{"formula": "Mn(BF₄)₂ (manganese tetrafluoroborate)", "sg": "Pnma", "xc": "r²SCAN+U", "formation energy [eV/atom]": -3.07}
{"formula": "FeOCl (iron(III) oxychloride)", "sg": "Pmmn", "xc": "r²SCAN+U+rVV10", "magnetic moment [μB/atom]": 0.00}
{"formula": "CoBr₂ (cobaltous bromide)", "sg": "P3̄m1", "case": "at 300 K", "xc": "r²SCAN+U+rVV10", "lattice thermal conductivity within one 100 nm grain (a) [W/(m K)]": 4.0, "lattice thermal conductivity within one 100 nm grain (b) [W/(m K)]": 4.0, "lattice thermal conductivity within one 100 nm grain (c) [W/(m K)]": 0.51}
{"formula": "alpha-quartz-type gallium(III) arsenate", "xc": "r2SCAN meta-GGA", "vibrational free energy (50 K) [meV/atom]": 78, "vibrational free energy (100 K) [meV/atom]": 76, "vibrational free energy (200 K) [meV/atom]": 66, "vibrational free energy (298 K) [meV/atom]": 49, "vibrational free energy (600 K) [meV/atom]": -37, "vibrational free energy (1000 K) [meV/atom]": -204}
{"formula": "Mn(SeO₃)₂ (manganese(IV) selenite)", "sg": "P2₁/c", "case": "at 300 K", "xc": "r²SCAN+U", "lattice thermal conductivity (a) [W/(m K)]": 17, "lattice thermal conductivity (b) [W/(m K)]": 7.3, "lattice thermal conductivity (c) [W/(m K)]": 12}
{"formula": "FePSe", "sg": "P2₁/c", "case": "conduction electrons", "xc": "r²SCAN + spin-orbit coupling", "remark": "The undoped crystal's own electrons and holes change the coefficient by 10 μV/K or more up to 10¹⁸ per cm³ at 300 K, up to 10²⁰ at 600 K and up to 10²⁰ at 900 K, and the second set's often at heavier doping and lower temperature too. Those values, of which some even have their sign reversed, hang on the gap, and on giving electrons and holes the same relaxation time. r2SCAN usually makes a gap too narrow. HSE06 gives these bands a gap of 0.94 eV", "Seebeck coefficient at 600 K (doping 1e+18 per cm³) [μV/K]": 12, "Seebeck coefficient at 600 K (doping 1e+19 per cm³) [μV/K]": -109, "Seebeck coefficient at 600 K (doping 1e+20 per cm³) [μV/K]": -279, "Seebeck coefficient at 600 K (doping 1e+21 per cm³) [μV/K]": -135}
{"formula": "InAl₃(BO₃)₄", "sg": "R32", "case": "at 600 K", "xc": "r2SCAN meta-GGA", "cubic forces at classical thermal displacements percent of harmonic": 16, "four phonon percent of heat carrying phonons scattering": 9, "tunnelling percent of conductivity": 22}
{"formula": "ZnGaAlSe4", "sg": "I-4", "xc": "r2SCAN meta-GGA", "static dielectric constant": 9.1}
{"formula": "Ca₂CoAl₄Ge₂", "sg": "I4/mmm", "xc": "r2SCAN meta-GGA", "resistivity at 300 K [μΩ cm]": 34.0}
{"formula": "Co(NH₃)₂Cl₂", "sg": "C2/m", "xc": "r²SCAN+U+rVV10", "isochoric specific heat at 298 K [J/(g K)]": 0.912}
{"formula": "MoSi2-type OsAl₂", "case": "conduction electrons", "xc": "r²SCAN + spin-orbit coupling", "remark": "The undoped crystal's own electrons and holes change the coefficient by 10 μV/K or more up to 10¹⁹ per cm³ at 600 K and up to 10²⁰ at 900 K, and the second set's often at heavier doping and lower temperature too. Those values, of which some even have their sign reversed, hang on the gap, and on giving electrons and holes the same relaxation time. HSE06 gives these bands a gap of 1.05 eV", "highest power factor over relaxation time (with a coefficient of at least 100 microvolt per K, 300 K) [×10¹⁰ W/(m K² s)]": 18}
{"formula": "filled skutterudite BaRu₄Sb₁₂", "xc": "r2SCAN meta-GGA", "rms displacement along one axis at 0 K (Ba) [Å]": 0.040, "rms displacement along one axis at 0 K (Ru) [Å]": 0.033, "rms displacement along one axis at 0 K (Sb) [Å]": 0.035}
{"formula": "kesterite Ag₂ZnSiSe₄", "xc": "r2SCAN meta-GGA", "mean phonon frequency (Ag) [cm-1]": 71, "mean phonon frequency (Zn) [cm-1]": 140, "mean phonon frequency (Si) [cm-1]": 354, "mean phonon frequency (Se) [cm-1]": 153}
{"formula": "GaS (gallium monosulfide)", "sg": "P6̄m2", "case": "at 600 K", "xc": "r²SCAN+rVV10", "cubic forces at classical thermal displacements percent of harmonic": 23, "four phonon percent of heat carrying phonons scattering": 20, "tunnelling percent of conductivity": 1}
{"formula": "PbThI₆", "sg": "P3̄1c", "case": "at 300 K", "xc": "r²SCAN+rVV10", "lattice thermal conductivity [W/(m K)]": 0.35, "isotopically pure lattice thermal conductivity [W/(m K)]": 0.35, "lattice thermal conductivity in 100 nm grains [W/(m K)]": 0.32, "lattice thermal diffusivity [mm²/s]": 0.38, "isochoric heat capacity [MJ/(m³ K)]": 0.92, "heat capacity weighted anharmonic linewidth percent of frequency": 6.1}
{"formula": "Mg₂In₂Se₄S", "sg": "P3̄m1", "xc": "r²SCAN+rVV10 and r²SCAN", "electron Frohlich coupling": 0.748, "electron polaron binding [meV]": 22, "electron polaron mass [m_e]": 0.18, "mean longitudinal polar phonon [meV]": 29}
{"formula": "Ca3N2", "sg": "C2/m", "xc": "r2SCAN meta-GGA", "electronic permittivity": 5.62, "ionic permittivity": 14.0, "refractive index": 2.37, "birefringence": 0.085, "reflectance below the gap": 0.165, "electronic polarisability [Å³ per formula unit]": 12.4}
{"formula": "MgFeGaO₄", "sg": "Imma", "xc": "r²SCAN+U", "rms displacement at 298 K (Mg, a) [Å]": 0.071, "rms displacement at 298 K (Mg, b) [Å]": 0.069, "rms displacement at 298 K (Mg, c) [Å]": 0.069, "rms displacement at 298 K (Fe, a) [Å]": 0.062, "rms displacement at 298 K (Fe, b) [Å]": 0.068, "rms displacement at 298 K (Fe, c) [Å]": 0.066}
{"formula": "LuBi2O4Br", "sg": "P4/mmm", "xc": "r2SCAN meta-GGA", "mean on site force constant (Lu) [N/m]": 174, "mean on site force constant (Bi) [N/m]": 223, "mean on site force constant (O) [N/m]": 159, "mean on site force constant (Br) [N/m]": 37}
{"formula": "InAlN₂", "sg": "Pna2₁", "xc": "r2SCAN meta-GGA", "mean linear thermal expansion (1000 K) [ppm/K]": 5.8, "mean linear thermal expansion (1300 K) [ppm/K]": 5.9}
{"formula": "rocksalt yttrium monobismuthide", "xc": "PBEsol + spin-orbit coupling", "resistivity at 300 K [μΩ cm]": 24.0, "lab value": "resistivity 20 μΩ cm (single crystal, 300 K, four-probe)"}
{"formula": "Sr₂CaMgSe₄", "sg": "P2/m", "case": "conduction electrons", "xc": "r²SCAN + spin-orbit coupling", "Seebeck coefficient at 600 K (doping 1e+18 per cm³) [μV/K]": -575, "Seebeck coefficient at 600 K (doping 1e+19 per cm³) [μV/K]": -378, "Seebeck coefficient at 600 K (doping 1e+20 per cm³) [μV/K]": -195, "Seebeck coefficient at 600 K (doping 1e+21 per cm³) [μV/K]": -65}
{"formula": "BiGaSeO₆", "sg": "P3̄1c", "xc": "r2SCAN meta-GGA", "mean on site force constant (Bi) [N/m]": 141, "mean on site force constant (Ga) [N/m]": 299, "mean on site force constant (Se) [N/m]": 626, "mean on site force constant (O) [N/m]": 225}
{"formula": "β-silver tetraiodocadmate", "sg": "I4̄2m", "case": "conduction electrons", "xc": "r²SCAN + spin-orbit coupling", "Seebeck coefficient at 600 K (doping 1e+18 per cm³) [μV/K]": -417, "Seebeck coefficient at 600 K (doping 1e+19 per cm³) [μV/K]": -226, "Seebeck coefficient at 600 K (doping 1e+20 per cm³) [μV/K]": -80}
{"formula": "Ge₂B₂O₅", "sg": "P1", "xc": "r2SCAN meta-GGA", "largest shear thickness coupling k2 [%]": 5.5, "largest clamped film e31f [C/m²]": 0.56, "largest harvesting figure [GPa]": 3.3}
{"formula": "BaPd(PO4)2", "sg": "R-3", "xc": "r2SCAN meta-GGA", "mean phonon frequency (Ba) [cm-1]": 86, "mean phonon frequency (Pd) [cm-1]": 269, "mean phonon frequency (P) [cm-1]": 620, "mean phonon frequency (O) [cm-1]": 507}
{"formula": "Sr2ZnTeO6", "sg": "C2/m", "case": "holes", "xc": "r²SCAN + spin-orbit coupling", "highest power factor over relaxation time (300 K) [×10¹⁰ W/(m K² s)]": 27, "highest power factor over relaxation time (600 K) [×10¹⁰ W/(m K² s)]": 47, "highest power factor over relaxation time (900 K) [×10¹⁰ W/(m K² s)]": 51}
{"formula": "Lu3AlO6", "sg": "Cmc21", "xc": "r2SCAN meta-GGA", "remark": "signs depend on the cell's orientation", "piezoelectric stress coefficient (e15) [C/m²]": 0.41, "piezoelectric stress coefficient (e24) [C/m²]": 0.24, "piezoelectric stress coefficient (e31) [C/m²]": -0.06, "piezoelectric stress coefficient (e32) [C/m²]": -0.36, "piezoelectric stress coefficient (e33) [C/m²]": 0.45}
{"formula": "Ta₄C₃", "sg": "R3m", "xc": "r2SCAN meta-GGA", "plasma energy [eV]": 2.0, "root mean square Fermi speed [×10⁶ m/s]": 0.33, "states of both spins at Fermi level [per eV per atom]": 0.18, "electron phonon coupling lambda": 0.29, "transport electron phonon coupling": 0.26, "phonon energy below which half of the transport coupling lies [meV]": 20}
{"formula": "Tl3AsS3", "sg": "R3m", "xc": "r²SCAN+rVV10", "vibrational free energy (50 K) [meV/atom]": 20, "vibrational free energy (100 K) [meV/atom]": 11, "vibrational free energy (200 K) [meV/atom]": -22, "vibrational free energy (298 K) [meV/atom]": -66, "vibrational free energy (600 K) [meV/atom]": -244, "vibrational free energy (1000 K) [meV/atom]": -539}
{"formula": "K₂Zr(IO₃)₆", "sg": "R3̄", "case": "at 600 K", "xc": "r2SCAN meta-GGA", "frequency below which heat is carried (50%) [cm-1]": 39, "frequency below which heat is carried (90%) [cm-1]": 283}
{"formula": "BaSrAuSb", "sg": "F4̄3m", "xc": "r²SCAN+rVV10 and r²SCAN", "largest longitudinal e [C/m²]": 0.10, "largest longitudinal d [pC/N]": 3.1, "largest shear d [pC/N]": 5.4, "size of hydrostatic d [pC/N]": 0.0, "largest longitudinal g [mV m/N]": 12.8, "largest thickness coupling k2 [%]": 0.1}